Task: estimate the r2SCAN result for Fe3NiN (Pm-3m).
Answer: modulus of rigidity 58 GPa and tensile modulus 158 GPa

Q: What does PBEsol+DMFT at 600 K with a fixed double counting, paramagnetic give for the zinc titanium nitride ZnTi3N2 (P63/mmc)?
A: The gap in the paramagnetic DMFT spectral function is 0.0 eV, the DFT+DMFT mass enhancement factor is 1.18, the DMFT Sommerfeld coefficient per mole of formula units is 6.0 mJ/(mol K²), the largest equal-time local moment along one axis in DMFT is 1.55 μ_B and the largest long-lived local moment along one axis in paramagnetic DMFT is 0.11 μ_B.

Q: What does r2SCAN+rVV10 give for the calcium copper zinc phosphide Ca2CuZn2P3 (P63/mmc)?
A: The volume per atom is 19 Å³/atom.
When Ca2CuZn2P3 (P63/mmc) is measured, the volume is 19.04 Å³/atom (diffraction).

Q: What does derived from r2SCAN and from the RPA on formation and cohesion (on r2SCAN's orbitals) give for Ca2Ge (Pnma)?
A: The unsigned error in the DFT E_form relative to RPA is 0.084 eV atom⁻¹.

Q: What does diffusion Monte Carlo on cohesion (with LDA's fixed nodes) give for the lithium scandium fluoride Li4ScF7 (F-43m)?
A: The E_coh (DMC) is 4.935 eV atom⁻¹.

Q: What does r2SCAN give for the (1 0 0) alpha-manganese selenide surface?
A: The E_vac − E_VBM is 4.9 eV.

Task: estimate the r2SCAN result for NaAg4F5 (I4/m).
Answer: bulk modulus 66 GPa

Task: estimate the r2SCAN result for the (1 1 1) Ti2Ni-type Hf2Co surface (no spin).
Answer: surface energy 2.0 J/m2

Task: estimate the r2SCAN result for MgSnN2 (magnesium tin nitride) (Pna21).
Answer: ρ 5.10 g/cm^3, decomposition energy (negative if stable) -111 meV/atom and atomisation energy per atom 4.14 eV atom⁻¹

Q: What does r2SCAN give for the zirconium titanium oxide Zr3TiO8 (Fmm2)?
A: The calculated E_g (direct) is 3.95 eV.

Q: What does the RPA on formation and cohesion (on r2SCAN's orbitals) give for rhombohedral aluminum fluoride?
A: The cohesive energy in the random-phase approximation is 5.20 eV atom⁻¹ and the RPA formation energy is -3.85 eV atom⁻¹.
Experiment gives it a cohesive energy of 2067.5 kJ/mol, or 5.3571 eV per atom (298.15 K, enthalpy of atomisation at 298 K) and a formation enthalpy of -1511.1 kJ/mol (α, 298 K).

Q: What does the RPA on the spins' coupling (on r2SCAN+U's orbitals) give for the iron indium fluoride FeInF6 (R-3) (remark: too small to rank the orders)?
A: The energy of antiparallel relative to parallel spins in the random phase approximation is -2 meV per magnetic atom.

Q: What does derived from r2SCAN and from AFQMC on cohesion (with the RPA's size correction) give for the strontium titanium nitride SrTiN2 (P4/nmm)?
A: The AFQMC cohesive energy density is 0.3765 eV/Å³.

Q: What does r2SCAN give for the (0 1 2) facet of Ta-Nb-Ni compound TaNb3Ni2 (Fmm2) (no spin)?
A: The surface energy is 2.8 J/m2.

Q: What does r2SCAN+U give for the niobium molybdenum oxide Nb2MoO6 (P2/c) (remark: the magnetic order is undecided)?
A: The magnetization M is 0.0 μB per atom.

Q: What does r2SCAN give for the Ag-Au compound AgAu (R-3m)?
A: The magnetization M is 0.0 μB per atom.

Q: What does r2SCAN give for the (0001) facet of Rh-Pt compound Rh7Pt2 (P-31m)?
A: The surface energy is 2.0 J/m2.

Q: What does HSE06 give for InSiSe3 (P-31m)?
A: The calculated E_g (direct) is 2.10 eV and the calculated band-gap energy (incl. SOC) is 1.72 eV.

Task: estimate the r2SCAN result for the barium strontium tungsten oxide Ba2SrWO6 (C2/m).
Answer: bulk modulus 114 GPa

Q: What does r2SCAN give for the (1 0 3) facet of scandium ruthenium silicide Sc3RuSi3 (Pnma)?
A: The vacuum work function is 3.8 eV.

Task: estimate the r2SCAN+rVV10 result for the (1 1 1) facet of barium mercury sulfide BaHgS2 (Pmc21) (remark: perhaps lowered by a distortion).
Answer: surface energy 0.6 J/m2

Q: What does G0W0 for the filled bands (from r2SCAN, with r2SCAN's spin-orbit coupling) give for the mercury gallium sulfide Hg3Ga2S6 (R3)?
A: The calculated G0W0 band gap is 1.87 eV, the G0W0 upper valence band width is 8.25 eV and the calculated excess of E_g over the width of the uppermost valence manifold at the G0W0 level is -6.38 eV.

Task: estimate the r2SCAN+DMFT at 600 K with a fixed double counting result for the tantalum iron germanide Ta2Fe3Ge (P63/mmc) (double counting: fixed, kelvin: 600).
Answer: magnetic-ion share of the DMFT DOS at the gap edge where that share is smaller (0 if gapless or if a wide band sets the gap) 0.00 %

Task: estimate the r2SCAN result for Sr2SF2 (P-3m1).
Answer: volume per atom 21 Å³/atom

Task: estimate the G0W0 with the Wannier-Mott model (from r2SCAN) result for InGeSe3 (P-31m) (remark: estimated for the indirect exciton, with the direct one at 1.95 eV, and with the binding by the Wannier-Mott model).
Answer: calculated E_g^opt (G0W0+BSE) 1.56 eV

Q: What does r2SCAN+U give for Mn5W(PO4)6 (P1) (remark: the magnetic order is undecided)?
A: The maximum local moment m_max is 4.28 μ_B, the magnetisation μ_0M is 0.33 T and the energy of the lowest non-ferromagnetic order relative to the ferromagnetic state is -1 meV per magnetic atom.

Q: What does r2SCAN give for Ca3Ga3N5 (P-1)?
A: The formation energy from the elements is -0.8 eV atom⁻¹.

Task: estimate the r2SCAN result for GeTe3 (Pmm2).
Answer: ρ 6.16 g/cm^3, decomposition energy (negative if stable) 114 meV/atom, atomisation energy per atom 2.60 eV atom⁻¹ and N(E_F) 0.33 per eV per atom

Q: What does r2SCAN give for the (1 0 3) facet of Fe-Pt compound Fe2Pt (I4/mmm)?
A: The surface energy is 1.9 J/m2.

Task: estimate the r2SCAN+rVV10 result for Cu2MgSiSeS3 (Pmn21).
Answer: ρ 3.85 g/cm^3, decomposition energy (negative if stable) 23 meV/atom and atomisation energy per atom 4.13 eV atom⁻¹

Task: estimate the HSE06 result for Na2Mg3F8 (C2/m).
Answer: calculated band-gap energy 9.0 eV

Task: estimate the G0W0 from r2SCAN result for the aluminum tin oxide Al4SnO8 (C2/m).
Answer: calculated difference between the direct and fundamental G0W0 band gaps without excitonic effects 0.08 eV